First-principles data

Crystal  Space group  experiment  Theory  Calculated energy gap [eV]
Sn<sub>2</sub>Cu<sub>5</sub>V  No. 6  -  DFT-HSE06  0.00
Ag4PbMg13In2Te20  I-4  -  DFT-HSE06  0.95
Na23LiGe2Si9O32(O2)2  P1  -  DFT-HSE06  5.12
TaCuO<sub>3</sub>  No. 12  TaCuO3 (R-3c): band gap = 2.23 eV (powder, diffuse reflectance)  DFT-HSE06  2.98